Co₄HfSc₃ in Pmmm, collinear AFM, moments changing sign from one (010) plane to the next by r2SCAN => theoretical bandgap energy 0.00 eV
InY₃S₆ in Cmc2₁, [100] axis strained uniaxially by -2.25% by PBEsol => electron band mass 0.78 m_0
CuCoTi in I4mm, under 5 GPa pressure by r2SCAN => volume change -2.892 %
MoDyO₄ in I4₁/amd by HISS => highest spin moment of any atom 4.936 μ_B
CaSn2Te3 in Immm by r2SCAN => bulk modulus K 43 GPa
wurtzite InSb in P63mc by PET-MAD-S 1.6 (machine-learned potential) => average volume per atom 35.0 A^3/atom; vs lab value: InSb (F-43m): volume 33.85 Å³/atom (diffraction)
Hg₂ZnSTe₂ in P3m1 by PBEsol => lowest zone-center optical phonon frequency (negative if imaginary) 17.11 cm⁻¹
ordered Hg₀.₅Cd₀.₅S₀.₅Se₀.₅ in Cm by HSE06 => crystal density 6.394 g/cm^3, nearest-neighbor distance averaged over all atoms 2.592 Å, cell parameter a 15.78 Å, unit-cell edge length b 4.273 Å, unit cell dimension c 7.393 Å, angle β between the conventional lattice vectors a and c 117.9 °
Cs2TeCl4Br2 in I4/mmm by r2SCAN => average volume per atom 34.5 A^3/atom
PtS2 in R-3m, at 6 GPa by HSE06+D3 => theoretical bandgap energy 1.53 eV; vs lab value: PtS2 (P-3m1) at ambient pressure: band gap 0.7 eV (powder, quoted from Hulliger)
NaCuSe in Cmme by PBEsol => average volume per atom 24.3 A^3/atom; vs lab value: NaCuSe (P4/nmm): volume 19.11 Å³/atom (diffraction)
MnPb₄Se₂Te₃ in I4mm, (001)-plane biaxial strain: +2.4% by HSE06 (remark: not the ground state) => theoretical bandgap energy 0.87 eV
C₂H₈Cl₂N₄Se₂Zn in P1̄ by r²SCAN+D3(BJ) => average volume per atom 14.0 A^3/atom
AgGdOSe in P4/nmm, (001)-plane biaxial strain: +4.5% by mBEEF => average volume per atom 19.5 A^3/atom
OsBaF₆ in R3̄m, under 2.5 GPa pressure by r2SCAN => theoretical bandgap energy 0.62 eV
IF₅ in Cmc2₁, under 2 GPa pressure by HSE06+D3 => average volume per atom 14.9 A^3/atom; vs lab value: IF5 (C2/c) at ambient pressure: volume 15.91 Å³/atom (diffraction)